Calculated properties

Measurements on bulk Mg2Si (cubic, Fm-3m) find a band gap of 0.77 eV. HSE06@PBE gives the (110) cubic magnesium silicide surface (11.2 Å thin film) a computed band gap of 0.74 eV. rSCAN predicts that Hg2ZnTe3 [Imm2] (remark: doubtful: the gap is so narrow that the bands may be crossed or inverted) has a computed band gap of 0.10 eV. In experiments on CdTe (F-43m), the band gap is 1.56 eV (0 K). RPBE predicts that cubic cadmium telluride has a computed band gap of 0.64 eV. HSE06@PBE predicts that Li4ClF3 [Pm-3m] has a computed band gap of 9.05 eV. DFT-HSE06 gives a sheet of BiSbSeTe2 [R3m] (1 layer) a computed band gap of 1.22 eV. In experiments on bulk AlAs (zinc blende, F-43m), the band gap is 2.15 eV (300 K, indirect). HSE06@PBE gives the (10-10) wurtzite aluminum arsenide surface (17.4 Å thin film) a computed band gap of 2.21 eV. Experiment gives bulk SnS2 (4-layer polytype, P63mc) a band gap of 2.22 eV (optical absorption). PBE0@PBE predicts that a 2D sheet of 4H-tin(IV) sulfide (4L) has a computed band gap of 2.73 eV. optB86b-vdW predicts that a (111) surface slab of TiH2 (titanium dihydride) (≈8-Å-thick layer) has a computed band gap of 0.00 eV. HSE06+D3(BJ) gives the (11-20) In2PSb surface [P3m1] (8.9 Å thin film) a computed band gap of 1.65 eV. DFT-PBE gives RuFeCTe [Pmn21] a computed band gap of 0.00 eV. DFT-HSE06 gives SnCSi [P3m1] a computed band gap of 0.45 eV. PBE+D3 gives the (11-20) surface of Zn5S3Se2 [R3m] (7.7 Å film) a computed band gap of 2.81 eV.